First-principles data

Q: What does PET-MAD-S 1.6 (machine-learned potential) give for GeSi₄C in Cm, no. 8?
A: The volume per atom is 16.7 Å^3/atom.

Task: estimate the DFT-LDA result for WIrO₅ in Pm, no. 6.
Answer: volume per atom 12.7 Å^3/atom

Experimentally, Cs2SiF6 (Fm-3m) has a volume of 19.52 Å³/atom (diffraction).
Q: What does DFT (PBE) give for Cs₂SiF₆ in Fm3̄m, no. 225?
A: The volume per atom is 20.1 Å^3/atom.

Q: What does WC give for Sn₂SbCl in R3̄m, no. 166?
A: The volume per atom is 29.0 Å^3/atom.